In the lab, LaF3 (P-3c1) at ambient pressure shows a volume of 13.69 Å³/atom (diffraction). We ran PET-OMat-S+D3(BJ) (machine-learned potential) on LaF3 (space group P-3m1, trigonal) (at 12 gigapascals) and found that its cell volume per atom is 15.4 Å3/atom. We ran GFN1-xTB (tight binding) on In4PAs3 (space group R3m) (at 1 GPa) and found that its cell volume per atom is 27.2 Å3/atom. When CuInSi (space group I4mm) is calculated with rev-vdW-DF2, the cell volume per atom is 17.4 Å3/atom. We ran GGA-PBE on HfZrSiN3 (space group P3m1) and found that its cell volume per atom is 10.6 Å3/atom. When ordered In0.5Ga0.5Se0.5Te0.5 (space group P3m1, trigonal) is calculated with PBE+D3(BJ), the cell volume per atom is 29.6 Å3/atom. We ran DFT-LDA on ScBiSe2Te (space group R3m, rhombohedral) and found that its cell volume per atom is 26.6 Å3/atom. We ran r²SCAN on CuNbBr2F (space group P2/m, monoclinic) and found that its cell volume per atom is 20.6 Å3/atom. When NdSmMg2 (space group Fm-3m, cubic) is calculated with PET-OMat-S (machine-learned potential), the cell volume per atom is 28.9 Å3/atom. Experimentally, Ni13Nd3B2 (P6/mmm) has a volume of 13.14 Å³/atom (diffraction). When Ni13Nd3B2 (space group P6/mmm, hexagonal) is calculated with GGA-PBE, the cell volume per atom is 13.2 Å3/atom. Experimentally, GeO2 (P3221) has a volume of 13.54 Å³/atom (298 K, diffraction). We ran rigid-ion Morse (force field) on quartz-type GeO2 and found that its cell volume per atom is 16.6 Å3/atom. When GaIn2As3 (space group P3m1, trigonal) is calculated with SevenNet-0 (machine-learned potential), the cell volume per atom is 27.7 Å3/atom. We ran DFT-LDA on ordered ZnS0.5Se0.5 (space group Amm2, orthorhombic) and found that its cell volume per atom is 18.9 Å3/atom.